In3Ga2P3Sb2 (space group R3m), +3% uniaxial strain along [1-100], other dimensions held
functional: PET-OMat-S+D3(BJ) (machine-learned potential)
energy relative to the unstrained cell: 5.831 meV/atom
uniaxial stress, positive in tension: 2.270 GPa

HfPd₃ (space group #221)
functional: PET-OMAD-S (machine-learned potential)
volume: 15 Å³/atom
observed: HfPd3 (P63/mmc): volume 15.57 Å³/atom (diffraction)

LaScSe2 (space group P4/mmm), on the lattice of YScSe2
functional: HISS+SOC
calculated band gap: 0.0 eV

CsGaTe2 (space group C2/c)
functional: r2SCAN
volume: 42 Å³/atom

SnGe (space group P3m1)
functional: AM05
calculated band gap: 0.0 eV

Hf₂ZrGa₃ (space group #65), +0.75% biaxial strain parallel to (001)
functional: HSE06
density of states within about 0.2 eV of the Fermi level: 0.520 states/eV per atom
energy relative to the unstrained cell: 1.475 meV/atom
mean in-plane stress, positive in tension: 1.474 GPa

tellurium (space group #221)
functional: r2SCAN
density of states within about 0.2 eV of the Fermi level: 0.547 states/eV per atom
mean Fermi velocity: 16.08 10⁵ m/s
Drude plasma energy (mean over directions): 10.79 eV
resistivity times mean free path, ρλ (mean over directions): 6.818 10⁻¹⁶ Ω m²

CdSc₃C (space group #221)
functional: MACE-MPA-0 (machine-learned potential)
lowest optical phonon at the zone centre (negative if imaginary): 123.8 cm⁻¹

Ba2YZrO6 (space group C2/m)
functional: HSE06
density of states within about 0.2 eV of the Fermi level: 0.720 states/eV per atom
shear modulus (Hill average): 57.13 GPa
Young's modulus (Hill average): 148.0 GPa
Poisson's ratio (Hill average): 0.295
longitudinal speed of sound in a polycrystal: 5.834 km/s
transverse speed of sound in a polycrystal: 3.143 km/s

fluorite-type chromium(IV) oxide
functional: LDA+U
remark: without LO-TO splitting
highest zone-center phonon frequency: 623 cm-1
observed: CrO2 (P42/mnm): highest zone-centre phonon 682 cm⁻¹ (polarized Raman spectroscopy)

tin monophosphide (space group #160)
functional: rVV10
remark: doubtful: it relaxed to a cell whose proportions differ from the given one's by over 8%
volume: 28 Å³/atom

PtNi (space group #166), -0.5% biaxial strain parallel to (112̄0)
functional: optB86b-vdW
density of states within about 0.2 eV of the Fermi level: 1.497 states/eV per atom
mean Fermi velocity: 3.246 10⁵ m/s
spin polarisation near the Fermi level: -62.30 %
largest spin moment on one atom: 0.746 μB
observed: unstrained Ni0.5Pt0.5 (alloy, Fm-3m): ordered moment 0.28 μB (for Ni, magnetic diffuse neutron scattering)

CuAsS (space group #164), -2.4% biaxial strain parallel to (101̄0)
functional: HSE06
remark: without LO-TO splitting
highest zone-center phonon frequency: 466 cm-1

Cu₆AsN (space group #225)
functional: BLYP
remark: doubtful: the cell and its end members may not have kept one structure
energy of mixing from Cu3N and Cu3As in the Pm-3m structure: 3.882 meV/atom

BaSrHgP₂ (space group #36)
functional: r2SCAN
formation energy: -1.0 eV/atom

cubic perovskite strontium metasilicate, P = 15 GPa
functional: SG4
lowest optical phonon at the zone centre (negative if imaginary): 276.8 cm⁻¹
mean electronic relative permittivity: 3.926
long-wavelength refractive index (mean over directions): 1.981
birefringence (extraordinary less ordinary index): 0.000
observed: SrSiO3 (monoclinic) at ambient pressure: refractive index 1.637 (at 589 nm, larger of two listed indices)

Ga2Al3N5 (space group R3m)
functional: PBEsol
lowest optical phonon at the zone centre (negative if imaginary): 94.60 cm⁻¹
mean electronic relative permittivity: 5.096
long-wavelength refractive index (mean over directions): 2.257
birefringence (extraordinary less ordinary index): -0.004

HfSn₂SiO₈ (space group #35)
functional: r2SCAN
volume: 11 Å³/atom

TaNb₂C₃ (space group #187)
functional: SevenNet-l3i5 (machine-learned potential)
bulk modulus: 298 GPa

ordered ZnSn₀.₅Ge₀.₅P₀.₅As₁.₅ (space group #1)
functional: HSE06
density: 5.120 g/cm³
mean distance to the nearest neighbour: 2.420 Å
lattice constant a: 5.727 Å
lattice constant b: 5.744 Å
lattice constant c: 6.981 Å
mean distance from Ge to its 4 nearest neighbours: 2.423 Å

ordered Mg₀.₅Cd₀.₂₅Zn₀.₂₅O (space group #99)
functional: HLE17
calculated smallest direct gap: 2.762 eV

Ca3ZnO4 (space group Pm)
functional: mBEEF
remark: doubtful
hole mass (harmonic mean over directions): 1.760 m_e

ordered Zr₀.₂₅Ti₀.₇₅C (space group #221)
functional: PBEsol
phonon-limited resistivity at 300 K: 18 μΩ cm

CaPd₂As₃P (space group #44)
functional: r2SCAN
density of states within about 0.4 eV of the Fermi level: 0.248 states/eV per atom
highest zone-centre vibration of the computed cell: 403.9 cm⁻¹

Ba₃HfSnPbO₉ (space group #156), at the lattice parameters of Ba₃HfTiSnO₉
functional: PBE0+SOC
calculated band gap: 4.5 eV

La₄Sc (space group #166), P = 0.5 GPa
functional: r2SCAN
lattice constant a: 3.638 Å
lattice constant c: 44.03 Å
density: 5.928 g/cm³
mean distance to the nearest neighbour: 3.508 Å
shortest distance from La to its first shell of neighbours: 3.421 Å
longest distance from La to its first shell of neighbours: 3.743 Å

PbSi₃C₃Sn (space group #6), +2% biaxial strain parallel to (001), zero out-of-plane strain
functional: HSE06
calculated band gap: 0.0 eV

Co₄Rh (space group #87), +2% biaxial strain parallel to (001)
functional: SevenNet-l3i5 (machine-learned potential)
lowest optical phonon at the zone centre (negative if imaginary): 145.8 cm⁻¹

Mo₂SnC (space group #187)
functional: PET-OMAD-S (machine-learned potential)
elastic constant C44: 66.04 GPa
Poisson's ratio (Hill average): 0.324
longitudinal speed of sound in a polycrystal: 5.649 km/s
transverse speed of sound in a polycrystal: 2.885 km/s
elastic Debye temperature: 397.7 K

ordered Mg₀.₇₅Zn₀.₂₅O (space group #47)
functional: r2SCAN
longest distance from Mg to its first shell of neighbours: 2.111 Å

Ir₂Ni₄In₂BC (space group #139)
functional: PBEsol
bulk modulus: 219 GPa

copper monoxide (space group #62)
functional: LDA
calculated band gap: 0.0 eV